Formula, Symmetry, System, Theory, Remark, Result, experiment
NdB6(111), "Pm-3m, no. 221", -, r²SCAN, -, surface formation energy 1.55 J m-2, -
thiogallate-type CdAl2S4, -, -, HSE06, -, calculated E_g (direct) 4.08 eV, "band gap 4.2 eV (tetragonal, approximate)"
BaIn2Sb4, "Pnma, no. 62", -, Boltzmann equation in r2SCAN+rVV10, -, r2SCAN BTE coherent share of κ_lat at 300 K 11.65 %; ratio of maximum to minimum directional lattice thermal conductivity at 300 K from the Boltzmann transport equation with the r2SCAN functional 2.58; smallest principal value of the lattice thermal conductivity tensor at 300 K from the Boltzmann transport equation with r²SCAN 0.62 W/mK; average phonon broadening relative to mode frequency at 300 K from the BTE with the r2SCAN functional 1.81 %; mean κ_lat at T = 300 K obtained by solving the phonon Boltzmann equation with r2SCAN force constants 1.03 W/mK, "thermal conductivity 1.7 W/(m K) (polycrystal, 298 K, ingot sample, total, approximate)"
AlGeO3, "P-31m, no. 162", -, r²SCAN, -, ρ 3.93 g/cm^3; formation energy ΔE_cp relative to the most competing phases 374 meV per atom; E_coh per atom 5.31 eV per atom, -
Ag2HgSiS4(100), "Pna21, no. 33", -, r²SCAN, -, E_vac − E_VBM 5.91 eV, -
Sr4In3Ge, "Amm2, no. 38", -, r²SCAN, -, ΔE_f -0.61 eV per atom, -
1T-SiS2, P-3m1, -, r²SCAN, -, V/N 19.4 A^3/atom, SiS2 (I-42d): volume 21.34 Å³/atom (diffraction)
Y4SnN3, P63/mmc, -, r²SCAN, -, "r2SCAN BTE mean free path Λ_50 at 50% thermal conductivity accumulation at 300 K 18.7 nm; 4-phonon to total scattering rate ratio for heat-carrying modes (phonon BTE, r2SCAN, 300 K) 3.6 %", -
MgAl2SiN4, "I-42m, no. 121", -, HSE06, -, net spin moment 0.00 Bohr magnetons per atom, -
SrCa2O3, P-3m1, -, HSE06, -, "lattice thermal conductivity (LTC) along the highest-LTC direction, HSE06-BTE, 300 K 9.14 W/mK; relative increase in HSE06 κ_ph at T = 300 K with all elements monoisotopic 0.83 %", -
LiTlS, P4/nmm, -, r2SCAN+rVV10, -, maximum acousto-optic figure of merit M_2 for longitudinal waves 149.24 10⁻¹⁵ s³/kg; maximum Brillouin figure of merit n⁷p²/(ρv) 1781 10⁻⁹ m² s/kg; mean refractive index change per unit pressure 46.26 10⁻³ per GPa; maximum stress-optic coefficient 109.18 per TPa, -
SrGaN, P4/nmm, -, Boltzmann equation in r2SCAN, "without scattering by electrons; metallic, and in good metals electrons carry most of the heat; the lattice part leaves out scattering by electrons, so may be too high", "PBEsol Wiedemann-Franz electronic thermal conductivity κ_el at 300 K 26.00 W/mK; ratio of maximum to minimum directional lattice thermal conductivity at 300 K from the Boltzmann transport equation with the r2SCAN functional 1.90; smallest principal value of the lattice thermal conductivity tensor at 300 K from the Boltzmann transport equation with r²SCAN 1.20 W/mK; κ_l,avg at T = 300 K (r²SCAN) 1.92 W/mK", -
pseudobrookite Sc2TiO5, -, -, r2SCANh, -, V/N 12.4 A^3/atom, -
MnAu4, "I4/m, no. 87", -, r²SCAN, -, ρ 16.42 g/cm^3; formation energy ΔE_cp relative to the most competing phases -11 meV per atom; E_coh per atom 3.58 eV per atom; density of states at the Fermi level 0.29 per eV per atom, density 16.7 g/cm³ (ordered tetragonal)
HfSnO4, "P-421m, no. 113", -, HSE06, -, net spin moment 0.00 Bohr magnetons per atom, -
Mg3GeN3, "R-3, no. 148", -, r²SCAN, -, "κ_L along the highest-κ direction at 300 K (r2SCAN, BTE) 5.88 W/mK", -
VO2(B), "C2/m, no. 12", -, r²SCAN, without scattering by electrons or spins, "BTE-calculated LTC along the a axis at 300 K using r2SCAN 7.54 W/mK; b-axis κ_l at T = 300 K obtained by solving the BTE with the r²SCAN functional 9.87 W/mK; phonon thermal conductivity along the c axis at 300 K from r2SCAN Boltzmann transport calculations 7.31 W/mK; isotope-pure κ_ph at T = 300 K, averaged over directions (BTE, r2SCAN) 8.27 W/mK; κ_L along the highest-κ direction at 300 K (r2SCAN, BTE) 9.87 W/mK", "VO2 (P21/c): thermal conductivity 3.5 W/(m K) (polycrystal, 99% dense, 295 K, laser flash)"
RhHgTl3, "Pm-3m, no. 221", -, r2SCAN+rVV10, -, ρ 10.69 g/cm^3; formation energy ΔE_cp relative to the most competing phases 29 meV per atom; E_coh per atom 2.73 eV per atom; density of states at the Fermi level 0.37 per eV per atom, -
Zn3BeSe4, "P-43m, no. 215", -, G0W0@r2SCAN (with r2SCAN's spin-orbit coupling added), -, "calculated min. direct gap (G0W0, incl. SOC) 3.27 eV; calculated direct QP gap minus fundamental QP gap (G_0W_0, SOC included) 0.00 eV", -
K2ZnS2, Ibam, -, HSE06, -, ΔE_f -1.19 eV per atom, -
lacunar spinel GaNb4Se8, -, -, "r2SCAN, for the best-conducting or the mean polarisation", above a zero of ε1 at 0.39 eV that is too damped to count, first plasmon energy E_p (best-conducting or mean polarisation) 20.26 eV, -
Cu2S3, "Fdd2, no. 43", -, an optimally tuned hybrid with spin-orbit coupling, -, calculated bandgap energy 1.70 eV, -
SrPd2Ge2, I4/mmm, -, PBEsol, -, phonon contribution to the resistivity at T = 300 K along the best-conducting axis 23.40 micro-ohm cm; electrical resistivity anisotropy ratio (max/min) 1.46; ρ_ph(77 K) from Ziman's resistivity formula 6.24 micro-ohm cm; temperature coefficient of the phonon-limited resistivity at 300 K 0.345 % per K; τ_Drude(300 K) 5.7 fs; PBEsol plasma energy 5.38 eV, -
AgGa5S8, "P-42m, no. 111", -, HISS, -, calculated E_g (HISS) 2.85 eV; offset of the lowest direct gap above the band gap calculated with HISS 0.24 eV, -
Tl4Ca3O9, "Cm, no. 8", -, r2SCAN0, -, electronic contribution to the dielectric constant 4.46; min ω_opt(Γ) 29 cm⁻¹; wavenumber of the highest vibrational mode at the Brillouin zone center with TO–LO splitting 635 cm⁻¹, -
Ga2GeSe, "I-42d, no. 122", "temperature: 300, grain: 1", Boltzmann equation in the hybrid HSE06, -, "HSE06-BTE ⟨κ_l⟩ at 300 K 9.12 W/mK; LTC in the most thermally resistive direction at 300 K from the phonon Boltzmann equation at the HSE06 level 8.99 W/mK; ratio of maximum to minimum directional lattice thermal conductivity at 300 K from the Boltzmann transport equation with HSE06 1.02; mean relative phonon linewidth at 300 K (BTE, HSE06) 1.26 %; coherence (tunnelling) conductivity normalised to total κ_L at 300 K (HSE06 + BTE) 2.09 %; κ_l,avg (grain size 1 nm, 300 K, BTE/HSE06) 0.545 W/mK", -
Ca4Ag2O7, "P21/c, no. 14", -, r2SCAN+U, -, ΔE_f -2.05 eV per atom, -
TaMoTe4, "Pmn21, no. 31", -, optB86b-vdW, -, E_exf 26.9 meV/Å², -
Cu2HgIn2, "P4/mbm, no. 127", -, r²SCAN, -, ρ 9.93 g/cm^3; formation energy ΔE_cp relative to the most competing phases 138 meV per atom; E_coh per atom 2.52 eV per atom; density of states at the Fermi level 0.34 per eV per atom, -
corundum-type In2O3, R-3c, -, Boltzmann equation in r2SCAN+U, -, "κ_L,max/κ_L,min at 300 K from the r²SCAN+U phonon BTE 1.00; minimum over directions of the lattice thermal conductivity κ_l at 300 K from Boltzmann transport using r2SCAN with a Hubbard U correction 16.02 W/mK; mode-averaged phonon linewidth normalized by frequency at 300 K in r2SCAN with a Hubbard U correction 1.8 %; Tr(κ_ph)/3 at 300 K from the phonon Boltzmann equation at the r2SCAN+U level 16.02 W/mK", In2O3 (Ia-3): thermal conductivity 13.1 W/(m K) (300 K)
CaGeN(210), "P4/nmm, no. 129", -, r²SCAN, -, vacuum work function 2.97 eV, -
V6RhSi, Pm-3, gap: HSE06, "r2SCAN+rVV10, with independent particles", -, thickness needed to block 193 nm light to OD 3 45 nm; 193 nm refractive index (RI) of the film 1.33; imaginary part of the film's refractive index at 193 nm 2.43, -